First-principles data

RhPtZnSn [Pmmm] / r2SCAN+D3(BJ)-ATM / calculated band gap: 0.00 eV
ZrHfNbN3 [P3m1], -1.5% biaxial strain in the (0001) plane / r2SCAN+SOC / mean atomic volume: 11.3 Å3/atom
orthorhombic Ge3 Pt4 Si1 Ti4 [Amm2, No. 38] / r2SCAN+SOC (remark: doubtful: it includes the strain energy of another functional's geometry) / ΔH_f: -1.00 eV per atom
orthorhombic Ag1 H2 I4 Rb1 [I222, No. 23] / mTASK (remark: doubtful) / orientationally averaged effective hole mass (harmonic average): 1.292 m₀
monoclinic F1 O2 Sb1 Zn1 [P2₁/m, No. 11] / rVV10 (remark: without LO-TO splitting) / top zone-centre optical mode: 607 cm⁻¹
orthorhombic Al4 Ge1 O10 Sn1 [Amm2, No. 38] / HSE / calculated band gap: 5.45 eV
monoclinic Mo3 S2 Se1 Te3 [Cm, No. 8], under an applied pressure of 4 GPa / rVV10 / lowest Γ-point phonon frequency excluding acoustic modes (imaginary reported as negative): 78.67 cm⁻¹
NaVOBr3Cl [P1] / r2SCAN+rVV10 / mass per unit volume: 3.733 g/cm^3 / average nearest-neighbor distance ⟨d_NN⟩: 2.246 Å / b lattice parameter: 6.677 Å / mean Na-site bond distance (CN = 14): 3.364 Å
monoclinic Br4 Co1 F4 Ni3 [Cm, No. 8] / HSE (remark: not the ground state; doubtful: it includes the strain energy of another functional's geometry) / ΔE_mix vs. P21/m CoFBr and P21/m NiFBr: 0.859 meV atom⁻¹
trigonal Li1 S2 Sc1 [P3̄m1, No. 164] / SCAN / mean atomic volume: 18.1 Å3/atom
rocksalt titanium(III) nitride / r²SCAN / cell parameter a: 4.233 Å / mass per unit volume: 5.420 g/cm^3 / average nearest-neighbor distance ⟨d_NN⟩: 2.116 Å / distance from titanium to the closest atom in its first coordination shell: 2.116 Å / longest Ti–neighbour distance in the first coordination sphere: 2.116 Å [lab value: a = 4.241 Å (powder), density = 5.44 g/cm³ (cubic, theoretical (X-ray) density)]
monoclinic Al1 As3 Ga4 N2 [C2, No. 5] / HSE / calculated band gap: 1.22 eV
titanite-type CaGe₂O₅ [C2/c, No. 15], under biaxial strain of +2% in the (001) plane / SevenNet-0 (machine-learned potential) / mean atomic volume: 12.2 Å3/atom [lab value: unstrained CaGe2O5 (P1): volume = 11.28 Å³/atom (diffraction)]
monoclinic Ag5 As1 Ba2 S1 Se5 [Cm, No. 8] / BEEF-vdW (remark: doubtful) / orientationally averaged effective hole mass (harmonic average): 1.090 m₀
tetragonal Mo7 Ti1 [P4/mmm, No. 123] / LDA / density of states within about 0.2 eV of the Fermi energy: 0.524 states/eV per atom
orthorhombic sodium bisulfide (NaHS) [Cmcm, No. 63] / r²SCAN / calculated band gap: 3.84 eV